Calculated properties

Formula; Space group; System; Functional; Remark; Result; expt.
CrNi2Al; Pm-3m; -; MS-PBEl; not the ground state; magnetic moment 0.8 μB per atom; -
Ni3Co4Al; P4/mmm; on the lattice of Ti3Co4Al; rev-vdW-DF2+SOC; -; magnetic moment 1.0 μB per atom; -
intermetallic Mg₄Pt₂GaPb; P6̄m2; -; HSE06; -; theoretical band gap 0.0 eV; -
rubidium silver fluoride (RbAgF₆); R3̄m; -; LDA; doubtful: it includes the strain energy of another functional's geometry; formation energy -1.5 eV per atom; -
Cu3Ni3Sn2; Pm; +2.4% biaxial strain in the (010) plane, other dimensions held; PET-MAD-S 1.6 (machine-learned potential); -; "energy relative to the unstrained cell 13.80 meV/atom; mean in-plane stress, positive in tension 6.576 GPa"; -
strontium palladium tin phosphide (SrPd₂SnP); I4mm; (001) in-plane biaxial strain of -2.4%; MACE-MPA-0 (machine-learned potential); -; volume 21 Å³ per atom; -
iron iridium nitride (FeIrN₄); P2₁2₁2; -; PBEsol; -; volume 8 Å³ per atom; -
C₁₄H₈O₂; P2₁/c; -; r2SCAN+D3(BJ); doubtful; hole mass (harmonic mean over directions) 6.038 m_e; -
CuGeP₂; I4̄2d; -; r2SCAN; -; formation energy -0.1 eV per atom; -
tin selenide (SnSe); Cmcm; cell parameters taken from PbSe; LDA; -; theoretical smallest direct gap 0.479 eV; unstrained SnSe (Pnma): smallest direct gap = 1.3 eV (bulk)
thortveitite (Sc₂Si₂O₇); C2/m; pressure: 10 GPa; HSE06; -; "lattice constant a 6.416 Å; lattice constant b 8.310 Å; lattice constant c 4.614 Å; density 3.564 g/cm³; mean distance to the nearest neighbour 1.689 Å; shortest distance from Si to its first shell of neighbours 1.598 Å"; "Sc2Si2O7 (C2/m): a = 6.503, b = 8.498, c = 4.682 Å (structure refinement, on the paper's own axes); Sc2Si2O7 (C2/m) at ambient pressure: density = 3.39 g/cm³"
intermetallic Zr₂FeIr; P4/mmm; -; r2SCAN; -; "density of states within about 0.2 eV of the Fermi level 0.713 states/eV per atom; mean Fermi velocity 4.316 10⁵ m/s; spin polarisation near the Fermi level -8.80 %; largest spin moment on one atom 2.292 μB"; -
molybdenum iridium cobalt silicide (Mo₄IrCoSi₂); P4̄m2; -; r2SCAN; -; "transverse speed of sound in a polycrystal 2.596 km/s; elastic Debye temperature 362.2 K"; -
intermetallic MgLa₂NiIn; P4/mmm; -; HSE06; -; volume 28 Å³ per atom; -
vanadium telluride (V₃Te₄); R3̄; -; PET-OMat-S (machine-learned potential); -; lowest optical phonon at the zone centre (negative if imaginary) 52.98 cm⁻¹; -
P; R-3m; -; rVV10; -; electron effective mass 0.45 electron masses; P (black phosphorus, Cmce): electron mass = 0.103 m_e (single crystal, cyclotron mass, field perpendicular to bc plane, 1.3-3.2 meV, cyclotron resonance)
Mg2FeH6; Fm-3m; +4.5% shear strain between [110] and [001]; GW (G0W0@PBE); -; theoretical band gap 3.0 eV; -
sodium vanadium telluride (Na₃VTe₄); P4̄3m; -; PET-OMAD-S (machine-learned potential); -; formation energy -0.4 eV per atom; -
hafnium niobium molybdenum carbide (HfNb₂MoC₄); C2/m; -; HSE06; -; theoretical band gap 0.0 eV; -
Cd₂Zn₂Hg₂S₃Se₃; P1; P1 chemical order, 75% hetero-pairs; r2SCAN; -; "density 6.001 g/cm³; mean distance to the nearest neighbour 2.452 Å; lattice constant a 8.289 Å; lattice constant b 8.339 Å; lattice constant c 9.210 Å"; -
Ru2Co3Pd2; C2/m; -; PBEsol; -; "density 11.22 g/cm³; mean distance to the nearest neighbour 2.522 Å; lattice constant a 8.202 Å; lattice constant b 3.693 Å; lattice constant c 5.852 Å; β of the conventional cell 98.79 °"; -
intermetallic NbMn₂Ga; Fm3̄m; nonmagnetic calculation; MVS; -; theoretical band gap 0.0 eV; -
lead mercury sulfide (Pb₃HgS₄); P4̄3m; -; PBEsol; without LO-TO splitting; highest zone-center phonon 252 cm⁻¹; -
strontium manganese arsenide (SrMnAs₂); I4/mmm; pressure: 1.5 GPa; PET-OMat-S (machine-learned potential); -; volume 21 Å³ per atom; -
Ba₂Au₅Sb₂P; P4̄m2; -; r2SCAN; -; formation energy -0.5 eV per atom; -
hafnium ruthenium chloride (HfRuCl₆); P3̄1m; -; TASK; doubtful; electron effective mass 2.10 electron masses; -
Sb4Ta2O11; P-1; +1.5% biaxial strain in the (001) plane; AK13; -; hole mass (harmonic mean over directions) 2.545 m_e; -
HfSnS2Se2; P-3m1; -; r2SCAN+rVV10; -; volume 24 Å³ per atom; -
Pb₄MgSe₄Te; R3m; -; PBEsol; -; formation energy -0.6 eV per atom; -
ScPo; P6₃/mmc; -; r2SCAN+SOC; -; formation energy -0.7 eV per atom; -
intermetallic TmMn₂Sn₂; I4/mmm; cell parameters taken from TmMn₂Ge₂; PBEsol+DMFT; -; "largest lasting moment of a d shell in the paramagnet 2.052 μB; largest instantaneous moment of a d shell 2.654 μB"; -
Sc₂SbSe; R3̄m; (112̄0) in-plane biaxial strain of -3.6%; r2SCAN; -; volume 22 Å³ per atom; -